| Crystal | Symmetry | Case | observed | Method | Remark | Result |
|---|---|---|---|---|---|---|
| TaNb2Ru | F-43m | - | - | PBEsol | - | density of states within about 0.2 eV of the Fermi level 0.587 states/eV per atom; mean Fermi velocity 5.103 10⁵ m/s; shear modulus (Hill average) 96.95 GPa; Young's modulus (Hill average) 255.1 GPa; elastic constant C11 402.8 GPa; elastic constant C12 144.7 GPa |
| K4Pd2S5O | Cm | - | - | HSE06 | - | density 3.473 g/cm³; mean distance to the nearest neighbour 2.471 Å; lattice constant a 6.693 Å; lattice constant b 11.16 Å; lattice constant c 7.199 Å; β of the conventional cell 104.1 ° |
| Lu3N2 | P-3m1 | - | - | optB88-vdW | - | density of states within about 0.2 eV of the Fermi level 0.290 states/eV per atom |
| K4NaLi3S2Se2 | Fmm2 | - | - | PBEsol | - | volume 23.6 Å³/atom |
| LaIrSb | I41md | - | - | r2SCAN | - | density of states within about 0.2 eV of the Fermi level 0.445 states/eV per atom; Drude plasma energy (mean over directions) 2.720 eV; Drude plasma energy (in the basal plane) 2.994 eV; Drude plasma energy (along c) 2.067 eV; resistivity times mean free path, ρλ (mean over directions) 27.74 10⁻¹⁶ Ω m²; resistivity times mean free path, ρλ (in the basal plane) 23.84 10⁻¹⁶ Ω m² |
| NbB4 | P6_3/mmc | - | - | LDA | - | volume 8.5 Å³/atom |
| Zn4Pt2InAl | P-6m2 | - | - | LDA | - | density of states within about 0.2 eV of the Fermi level 0.238 states/eV per atom |
| Ge3Pb5 | R3m | - | - | r2SCAN | - | energy of formation 0.27 eV/atom |
| copper(I) tetrabromoaluminate | I-4 | - | CuAlBr4 (P-42c): optical gap 4.39 eV (powder, diffuse reflectance onset) | SCAN0 | - | computed band gap 5.15 eV |
| CuAgZnSnS4 | I-4 | - | - | r2SCAN+D3(BJ)-ATM | - | volume 21.0 Å³/atom |
| AuPbBi | F-43m | - | - | PBEsol+SOC | - | volume 27.8 Å³/atom |
| KNaCdSnS4 | I-4 | - | - | PBEsol | - | elastic constant C13 20.89 GPa; elastic constant C33 20.83 GPa; elastic constant C44 12.17 GPa; Poisson's ratio (Hill average) 0.333; longitudinal speed of sound in a polycrystal 3.449 km/s; transverse speed of sound in a polycrystal 1.727 km/s |
| 15R-silicon carbide | - | - | highest zone-centre phonon 965 cm⁻¹ (15R, Raman) | SevenNet-l3i5 (machine-learned potential) | without LO-TO splitting | top optical phonon 898 cm-1 |
| Al4PAs3 | R3m | at a pressure of 2 GPa | - | HSE06 | - | computed band gap 2.03 eV |
| NbIn3 | I4/mmm | - | - | BEEF-vdW | - | lowest optical phonon at the zone centre (negative if imaginary) 83.00 cm⁻¹ |
| SiBr2Cl | C2/m | - | - | HSE06+D3 | - | shortest distance from Cl to its first shell of neighbours 2.031 Å; longest distance from Cl to its first shell of neighbours 2.031 Å |